formula & symmetry & case & theory & remark & result & experiment \\
\hline
WMoS2Se2 & P-6m2 & +1% biaxial strain in the (0001) plane, other dimensions held & PBE+D3(BJ) & - & lowest zone-centre optic mode frequency (negative when imaginary) 28.15 cm⁻¹ & - \\
Ti4CN3 & Pm-3m & - & r2SCAN & - & lowest zone-centre optic mode frequency (negative when imaginary) 277.8 cm⁻¹ & - \\
GeBi2STe3 & - & nanosheet, +4.5% in-plane uniaxial strain perpendicular to the shortest lattice vector, other dimensions fixed & PBE & doubtful: the k-points may have missed a band edge, or a crossing of bands & IP 5.36 eV & - \\
W2MoSi6 & C222 & -1.5% uniaxial deformation along [001] & optB88-vdW & - & V/N 13.7 Å^3/atom & - \\
LiCu3 & I4/mmm & under biaxial strain of -1% in the (110) plane & PBE & - & calculated energy gap 0.00 eV & - \\
Mg2ZnO3 & P-3m1 & under biaxial strain of -1.6% in the (0001) plane & PET-OMat-S (machine-learned potential) & - & ΔE vs. the undeformed cell 5.682 meV atom⁻¹; half-trace of the in-plane stress tensor (compression negative) -5.943 GPa & - \\
GeSi2 & P-3m1 & - & PBEsol & - & lowest zone-centre optic mode frequency (negative when imaginary) 70.20 cm⁻¹ & - \\
ordered LiCd0.5Zn0.5F3 & R3 & under biaxial strain of -1.5% in the (11-20) plane & HSE06@PBE & - & calculated energy gap 6.31 eV & - \\
Mg3Sb2 & P-3m1 & -2.25% biaxial strain in the (0001) plane, other dimensions held & MACE-MPA-0+D3(BJ) (machine-learned potential) & - & lowest zone-centre optic mode frequency (negative when imaginary) 75.25 cm⁻¹ & - \\
LiNbO3-type magnesium metasilicate & - & - & PBE & without LO-TO splitting & maximum zone-center phonon frequency (no LO-TO splitting) 809 cm⁻¹ & MgSiO3 (R-3): highest zone-centre phonon 802 cm⁻¹ (powder, 293 K, Raman spectroscopy) \\
InBNP & R3m & - & r2SCAN & - & electron band mass 0.16 m_e & - \\
zinc-blende copper(I) bromide & - & under biaxial strain of -1% in the (111) plane & PBEsol & without LO-TO splitting & maximum zone-center phonon frequency (no LO-TO splitting) 155 cm⁻¹ & unstrained CuBr (F-43m): highest zone-centre phonon 135 cm⁻¹ (77 K, inelastic neutron scattering) \\